First-principles data

| Compound | Symmetry | Case | Theory | Remark | Result | experiment |
|---|---|---|---|---|---|---|
| Hf2CoIr2NiAl2 | No. 115 | - | PET-OMat-S (machine-learned potential) | - | V/N 15.0 Å^3/atom | - |
| Ti7Mo6 | No. 166 | biaxially strained by +1.5% in the (0001) plane, cell otherwise fixed | r²SCAN | - | mean NN distance 2.685 angstrom; shortest Ti–neighbor distance in the first coordination shell 2.426 angstrom; d_max from Ti to its first coordination shell 3.261 angstrom | - |
| Pb2STe | No. 2 | - | HSE | - | computed electronic band gap 1.05 eV | - |
| B19 TiPt | - | uniaxial ε_[010] = +4.5%, ε_⊥ = 0 | MACE-MPA-0 (machine-learned potential) | - | elastic strain energy 25.56 meV/atom; applied uniaxial stress (σ > 0 for tension) 10.28 GPa | - |
| ZnTe | P6422 | -2% biaxial strain in the (10-10) plane | MACE-MPA-0 (machine-learned potential) | - | V/N 26.0 Å^3/atom | unstrained ZnTe (F-43m): volume = 28.22 Å³/atom (diffraction) |
| FeSO4 (ferrous sulfate) | No. 15 | - | WC | - | net magnetic moment μ 0.67 μ_B/atom | - |
| C7H5P | Pc | - | rVV10 | doubtful | directionally averaged hole effective mass (harmonic mean) 2.523 m0 | - |
| HfTi2C2 | No. 156 | under 5 GPa | GGA-PBEsol | - | computed electronic band gap 0.00 eV | - |
| Ta5Ag3 | C2/m | - | WC | - | ΔH_f 0.38 eV per atom | - |
| Fe2Co3Pd2 | No. 12 | - | EAM (force field) | - | V/N 12.5 Å^3/atom | - |
| In2Al4PSb5 | No. 8 | - | PBEsol+D3 | doubtful: it includes the strain energy of another functional's geometry | ΔH_f -0.12 eV per atom | - |
| Pt3AgRu4 | No. 10 | - | PBEsol+DMFT | - | maximum dynamically screened moment of a d shell in the paramagnetic state 0.235 μ_B; maximum instantaneous local moment of a d shell 1.617 μ_B; quasiparticle mass enhancement 1.192 | - |
| Mo2WRu4Co | No. 12 | - | PET-OMat-S (machine-learned potential) | - | lowest q = 0 optical phonon frequency ν_opt (minus sign if imaginary) 53.37 cm-1 | - |
| MnIr3Ga4 | No. 229 | - | BEEF-vdW | not the ground state | ΔH_f -0.27 eV per atom | - |
| NiAl (nickel monoaluminide) | No. 198 | - | r²SCAN | - | density of states within about 0.2 eV of the Fermi energy 0.331 states/eV per atom; C11 313.6 GPa; C12 98.41 GPa; C44 83.56 GPa | - |
| Cs3KPd2H4 | No. 38 | - | PET-MAD-S 1.6+D3(BJ) (machine-learned potential) | - | bulk elastic modulus 16 GPa | - |